Simulation summary

Crystal; Space group; System; Functional; E_vac − E_F [eV]; experimental value
tetragonal LuScAs2; I4_1/amd, No. 141; (001) face; r2SCAN; 4.24; -
hexagonal Co2NbAl; P6_3/mmc, No. 194; (10-16) face; r2SCAN; 3.89; -
tetragonal NaCu4Cd2ZnGa4; P4/mbm, No. 127; (101) face; r2SCAN; 4.08; -
tetragonal TiZnGa2; P4_2/mmc, No. 131; (112) face; r2SCAN; 4.52; -
monoclinic SrNb2Se4; P2_1/m, No. 11; (100) face; r2SCAN+rVV10; 4.63; -
trigonal Y2Pt4GaPb; P-3m1, No. 164; (10-10) face; PBEsol; 3.85; -
orthorhombic WCrCo2B2; Pmn2_1, No. 31; (110) face; r2SCAN; 4.65; -
orthorhombic Sc3RuC4; Immm, No. 71; (101) face; r2SCAN; 2.82; -
V5GaC2; Immm; (011) surface; r2SCAN; 3.94; -
hexagonal Sc2ZrN3; P6_3/mmc, No. 194; (10-10) face; r2SCAN; 3.23; -
orthorhombic PdBi2; Pnnm, No. 58; (010) face; r2SCAN; 4.28; -
Pt3CuAg5; Cmcm; (130) surface; r2SCAN+rVV10; 4.92; -
monoclinic La4YON4; C2/m, No. 12; (101) face; PBEsol; 1.64; -
YB4; P4/mbm; (201) surface; r2SCAN; 3.63; YB4 (phase not stated): work function = 3.45 eV (1890 K, effective work function, approximate, thermionic emission)
orthorhombic AuAl; Pnma, No. 62; (011) face; r2SCAN; 4.24; -
monoclinic Ba4Tb8Rh14Ir9; P2/m, No. 10; (001) face; r2SCAN; 2.00; -
Mg4BeGa4; C2/m; (110) surface; r2SCAN; 3.57; -
tetragonal Pt2NiAl; P4/mmm, No. 123; (111) face; r2SCAN; 4.97; -
orthorhombic Ta3Be2Si; Pnma, No. 62; (230) face; r2SCAN; 4.77; -
Tm2RhGe2; C2/m; (001) surface; r2SCAN; 3.68; -
rhombohedral Ba2Ir5Ga2; R-3m, No. 166; (10-11) face; r2SCAN; 2.72; -
rhombohedral Y2C; R-3m, No. 166; (10-17) face; PBEsol; 2.88; Y2C (R-3m): work function = 2.9 eV (polycrystal, photoelectron spectroscopy)
hexagonal Ca2Y3Ge3; P6_3/mcm, No. 193; (10-12) face; r2SCAN; 3.39; -
tetragonal TlCu2Se2; I4/mmm, No. 139; (001) face; r2SCAN; 3.64; -